Experiment gives WO3 (P6/mmm) a = 7.298, c = 3.899 Å (powder, diffraction). Experiment gives WO3 (P21/c) a density of 7.16 g/cm³ (specific gravity). DFT (PBEsol) gives h-tungstia (P6/mmm) a lattice constant a of 7.407 Å, a lattice constant c of 3.808 Å, a density of 6.382 g/cm³, a mean distance to the nearest neighbour of 1.906 Å and a shortest distance from W to another atom of 1.904 Å.
PBE+D3(BJ) predicts that rhombohedral aluminum(III) oxide (R-3) has a hole mass (harmonic mean over directions) of 2.104 m_e.